compound; space group; case; theory; remark; electron affinity (EA) [eV]; observed
tetragonal AlGaN3Sc(110) surface; I4mm, No. 107; thickness t = 6.5 Å; PBE; -; 2.62; -
trigonal AlGaIn2P4(11-20) surface; P3m1, No. 156; thickness t = 8.1 Å; PBEsol; -; 3.74; -
ordered Sc0.5Al0.5N; -; (11-20) film, thickness ≈ 8 Å, indexed as {110} in the underlying cubic cell, Ga substituted for the outermost Al; PBEsol; -; 3.25; -
rhombohedral BrO3Rb(11-20) surface; R3m, No. 160; thickness t = 9.2 Å; PBE0@PBE; -; 1.54; -
rhombohedral scandium aluminate (ScAlO3); R3c, No. 161; (11-20) surface, thickness t = 10.2 Å; r2SCAN+D3(BJ); -; 2.45; -
rhombohedral GeSb2SeTe3; R3m, No. 160; sheet, 1L; PBE; doubtful; 3.96; -
corundum-type indium oxide(0001) surface; R-3c, No. 167; thickness t = 9.8 Å; PBE; -; 5.03; In2O3 (Ia-3): electron affinity 4.5 eV
MgTiO3; -; (0001) film, about 9 Å thick, with Ge for the outermost Mg; PBEsol; -; 3.74; -
tungstenite (tungsten disulfide); P6_3/mmc, No. 194; sheet, 1L; r2SCAN+rVV10; -; 3.95; WS2 (R3m): electron affinity 3.62 eV (film, 1 layer, inverse photoemission with UPS)
trigonal C4Cs4CuRh(11-20) surface; P-3m1, No. 164; thickness t = 11.2 Å; PBEsol; -; 1.19; -
rhombohedral BiGeSbSe4; R3m, No. 160; sheet, 1L; PW91; doubtful; 5.02; -
Ga6P3Sb2As; C2; (100) surface, 6.1 Å film; PBE+D3(BJ); -; 4.53; -